DFT results

| Compound | Symmetry | Theory | Remark | Result | observed |
|---|---|---|---|---|---|
| La2Bi2O7 | Fd-3m | r²SCAN | the magnetic order is undecided | largest atomic moment 0.05 μB; magnetisation 0.03 T; size of the spin polarisation at Fermi level 33 % | - |
| Mg3Cr2Si3O12 | #230 | r²SCAN | - | largest atomic moment 2.42 μB; magnetisation 0.00 T; lead of parallel spins over the best other order -1 meV per magnetic atom | - |
| Ho3Co2Al5 | P4/mbm | r²SCAN | 4f moments left out | largest atomic moment 0.57 μB; magnetisation 0.00 T; size of the spin polarisation at Fermi level 0.00 %; lead of parallel spins over the best other order -5 meV per magnetic atom | - |
| Y2ScTe4 | #12 | r²SCAN | - | largest atomic moment 0.36 μB; magnetisation 0.00 T; size of the spin polarisation at Fermi level 0.00 %; lead of parallel spins over the best other order -8 meV per magnetic atom | - |
| Fe2Co4GaSi | #166 | r²SCAN | - | largest atomic moment 3.01 μB; magnetisation 1.44 T; size of the spin polarisation at Fermi level 100 %; lead of parallel spins over the best other order 181 meV per magnetic atom | - |
| α-quartz-type iron(III) phosphate | - | r²SCAN+U | - | largest atomic moment 3.86 μB; magnetisation 0.00 T; lead of parallel spins over the best other order -16 meV per magnetic atom | FePO4 (Pnma): ordered moment 4.15 μB (for Fe, at 2 K, by neutron diffraction, on a powder) |
| Mg8V5O16 | P-1 | r²SCAN+U | - | largest atomic moment 1.49 μB; magnetisation 0.00 T; lead of parallel spins over the best other order -31 meV per magnetic atom | - |
| ZnCrP2O7 | #14 | r²SCAN+U | the magnetic order is undecided | largest atomic moment 3.12 μB; magnetisation 0.00 T; lead of parallel spins over the best other order 0.0 meV per magnetic atom | - |